At the LDA level, Sb substituting for Mo in WMoS4 (P-6m2) (under +2% of biaxial strain in the (0001) plane, 1 in 4) (remark: doubtful: it includes the strain energy of another functional's geometry) shows a substitutional energy of 5.2 eV. At the PBE level, zinc replacing aluminum (site 2 of 3) in orthorhombic Mg₅Al₃ (Amm2, orthorhombic) (1 in 24) shows a cell parameter a of 5.015 Å, a length of lattice vector b of 6.102 Å, a lattice parameter c of 10.52 Å, a ⟨dNN⟩ (dopant site, 12-fold coordination) of 3.042 Å and a ΔV_atom/V_atom of -0.132 %. At the PBE level, the (010) surface of Lu2InAl2As (Amm2) (4.2 Å film) shows a workfunction of 3.7 eV. According to PBE+D3(BJ), iodine replacing selenium (site 1 of 3) in hexagonal ordered MoS₀.₅Se₁.₅ (P6̄m2, hexagonal) (5.56% I) has a cell parameter a of 3.248 Å, a lattice parameter c of 25.32 Å, a ⟨dNN⟩ (dopant site, 3-fold coordination) of 2.754 Å and a ΔV_atom/V_atom of 0.969 %. At the PBE level, defect chalcopyrite CdAl₂Te₄ (I4̄, tetragonal) shows a cell parameter a of 6.287 Å and a lattice parameter c of 11.95 Å. When it is measured, a = 6.011, c = 12.21 Å (powder). At the r2SCAN level, the α-cristobalite SiO₂ (100) surface (P4₁2₁2, tetragonal) (12.7 Å film) shows an ionization potential (IP) of 7.2 eV. In the lab, SiO2 (amorphous) shows an ionisation energy of 9.4 eV. According to PW91, a neutral lithium monovacancy (site 1 of 2) in rhombohedral Li₂TaSbO₆ (R3, rhombohedral) (40-atom cell, from the pure elements) (remark: doubtful: it includes the strain energy of another functional's geometry) has a defect formation energy of 5.3 eV. At the PBE level, gallium replacing aluminum in hexagonal ZrNiAl (P6̄2m, hexagonal) (11.1% Ga) shows a DOS within ~0.4 eV of EF of 0.583 states/eV per atom. At the PBE+D3(BJ) level, an ultrathin sheet of monoclinic InSb₃SeTe₅ (Pm, monoclinic) (2 layers) (remark: doubtful) shows an ionization potential (IP) of 4.7 eV. According to MACE-MPA-0 (machine-learned potential), a neutral oxygen monovacancy (site 2 of 3) in orthorhombic ordered Sn₀.₂₅Ge₀.₇₅O₂ (Cmmm, orthorhombic) (24-atom cell, from the pure elements) has a defect formation energy of 4.2 eV. At the r2SCAN level, the cubic Na₂CdPb (110) surface (F4̄3m, cubic) (5.3 Å film) (remark: doubtful: it includes the strain energy of another functional's geometry) shows a surface energy σ of 0.3 J/m^2. At the PW91 level, TaMo5 (P4/mmm) shows a DOS within ~0.4 eV of EF of 0.577 states/eV per atom. At the PBE level, hexagonal Pt₆TaGeSi (P6̄, hexagonal) (remark: doubtful: it includes the strain energy of another functional's geometry) shows a mixing enthalpy with respect to P6̄ Pt₆Ge₂Si and P6̄ Pt₆Ta₂Si of 38.70 meV/atom. At the PBE+D3(BJ) level, an ultrathin sheet of trigonal HfSTe (P3m1, trigonal) (3 layers) shows a ⟨dNN⟩ of 2.651 Å, a vertical distance between the top and bottom atoms of 15.61 Å and an average interlayer spacing of 6.089 Å. According to PBE, the orthorhombic ordered NiGe₀.₅Si₀.₅ (010) surface (Pmc2₁, orthorhombic) (5.7 Å film) has a ⟨dNN⟩ of 2.282 Å, a separation of the film's two opposite outermost atomic planes of 4.185 Å and a shortest nearest-neighbor distance of 2.239 Å. According to PBEsol, the orthorhombic TiAl₂ (010) surface (Cmmm, orthorhombic) (12.1 Å film) has a ⟨dNN⟩ of 2.710 Å, a separation of the film's two opposite outermost atomic planes of 10.27 Å and a shortest nearest-neighbor distance of 2.665 Å.